First-principles data

r2SCAN+rVV10 gives Sr3Ti2RuO9 in P4/mmm, No. 123 a magnetic moment of 0.14 μB per atom. GLLB-SC gives Cd6SSe5 in P3m1 (+1.12% shear strain between [0001] and [11-20]) a theoretical smallest direct gap of 1.418 eV. PBEsol gives In4CN3 in Pm-3m, No. 221 a volume of 12.8 Å³ per atom. PBEsol predicts that SiSeH2 in P4/mmm (remark: without LO-TO splitting) has a highest zone-center phonon of 1488 cm⁻¹. PBEsol predicts that ordered Pt2Ge1.5Si1.5 in Pm, No. 6 (+2.25% shear, axes [100] and [001]) has a density of states within about 0.4 eV of the Fermi level of 0.250 states/eV per atom, an energy relative to the unstrained cell of 2.599 meV/atom and a shear stress of 2.218 GPa. GFN1-xTB (tight binding) predicts that In4GaBN6 in Cm, No. 8 has a shear modulus (Hill average) of 44.81 GPa, a Young's modulus (Hill average) of 117.4 GPa, a Poisson's ratio (Hill average) of 0.310, a longitudinal speed of sound in a polycrystal of 5.151 km/s, a transverse speed of sound in a polycrystal of 2.704 km/s and an elastic Debye temperature of 372.8 K. PBE gives Y2Fe12P7 in P-3, No. 147 a volume of 12.1 Å³ per atom. r2SCAN gives HfMo3N4 in P-3m1, No. 164 (-1.5% isotropic strain within the (0001) plane) a strain normal to the (0001) plane of 0.854 %. PET-MAD-S 1.6 (machine-learned potential) predicts that ZrVSi2 in Pmmm, No. 47 (keeping the TiVSi2 lattice) (remark: without LO-TO splitting) has a highest zone-center phonon of 492 cm⁻¹. PBEsol predicts that Sr6SnGeO2 in Imm2, No. 44 has a density of 4.809 g/cm³, a mean distance to the nearest neighbour of 2.693 Å, a lattice constant a of 7.147 Å, a lattice constant b of 10.10 Å, a lattice constant c of 7.166 Å and a mean distance from the Sn site to its 12 nearest neighbours of 3.581 Å. PBE predicts that YFe8CoGe2 in I41/amd, No. 141 has a volume of 13.4 Å³ per atom. PET-OMat-S (machine-learned potential) gives titanium monosilicide in Cmmm, No. 65 (+1.5% axial strain along [001] at fixed cross-section) a lowest optical phonon at the zone centre (negative if imaginary) of 132.1 cm⁻¹. PBE predicts that CrNbO4 in Cmcm (on the lattice of CrVO4) has an electron effective mass of 0.81 electron masses. PBEsol gives a 2D form of CrFeBr6 (biaxial strain ε_∥ = -0.8%) (remark: not the ground state) an ionization energy of 6.27 eV. LDA gives sodium bismuthate(V) in R3c, No. 161 a lowest optical phonon at the zone centre (negative if imaginary) of 151.8 cm⁻¹. PBE gives RuCo2PtSi8 in R3m, No. 160 a formation energy of -0.41 eV per atom. HSE06 gives manganite (HMnO2) (pressure: 8 GPa) a theoretical smallest direct gap of 3.124 eV and a largest spin moment on one atom of 3.735 μB. PBE predicts that Pb7SnS4Se4 in Cmmm, No. 65 has a volume of 28.4 Å³ per atom. PBEsol predicts that Sr3Ru2O7 in I4/mmm (-4.5% uniaxial strain along [110], other dimensions held) (remark: doubtful) has a largest spin moment on one atom of 0.515 μB and an energy relative to the unstrained cell of 15.64 meV/atom. vdW-DF-C09 gives TaNbV2O10 in Pm, No. 6 (remark: doubtful) an electron effective mass of 1.63 electron masses. MACE-MPA-0 (machine-learned potential) predicts that B2 IrAl in Pm-3m (at 8 GPa) has a volume of 13.3 Å³ per atom. PBE gives SnTiO4 in I41md, No. 109 (remark: without LO-TO splitting) a highest zone-center phonon of 730 cm⁻¹. SCAN gives Mn3Cu3ZnAl5 in P4mm a magnetic moment of 0.69 μB per atom. PBEsol gives niobium dioxide in Pbcn, No. 60 (keeping the TiO2 lattice) a mean distance to the nearest neighbour of 1.942 Å and a mean distance from the Nb site to its 6 nearest neighbours of 1.982 Å. LDA predicts that antiferrodistortive STO (-2% isotropic strain within the (001) plane) has a volume of 11.2 Å³ per atom. In the lab, unstrained SrTiO3 (I4/mcm) shows a volume of 11.84 Å³/atom (diffraction). PBE+D4 gives CdI2-type magnesium bromide a static dielectric constant of 6.2. rev-vdW-DF2 gives Co2PCl in R3m, No. 160 (pressure: 4 GPa) a change in volume of -7.584 %. PBE gives ordered Ga0.8Al0.2P in Imm2, No. 44 (-2.4% isotropic strain within the (001) plane) a volume of 20.3 Å³ per atom. PBEsol predicts that a 2D form of Ca2ZnCl6 has an ionization energy of 7.86 eV. PET-OMat-S (machine-learned potential) predicts that Ag3CuIn8 in C222, No. 21 (uniaxially strained by -0.8% along [100]) has a volume of 22.6 Å³ per atom. PBE predicts that ordered AgCl0.6I0.4 in Immm, No. 71 (under biaxial strain of +3% in the (001) plane, other dimensions fixed) has an electron effective mass of 0.21 electron masses. PBE gives ordered KI0.5Br0.5 in P4/mmm, No. 123 a lowest optical phonon at the zone centre (negative if imaginary) of 26.60 cm⁻¹.